| crystal | symmetry | lab value | method | remark | ΔHf [eV per atom] |
|---|---|---|---|---|---|
| cubic boron monoarsenide | - | - | vdW-DF-cx | - | -0.06 |
| Ba2BiInS5 | Cmc21 | - | LDA | - | -1.34 |
| Tl4PbTe3 | I4/mcm | - | OFR2 | - | -0.36 |
| tetragonal gamma-lithium aluminium oxide | - | formation enthalpy -1190 kJ/mol (298 K, Kubaschewski's thermochemical tables) | SCAN | - | -3.00 |
| NbPt3 | P21/m | - | PBEsol | - | -0.69 |
| C15 LaPt2 | Fd-3m | - | HSEsol | - | -1.20 |
| CrBr3 | R-3 | formation enthalpy -432.6 kJ/mol, or -1.121 eV/atom (298.15 K) | revTPSS | it relaxed far from the starting structure | -0.86 |
| alpha-BiB3O6 | C2 | - | r2SCANh | - | -2.31 |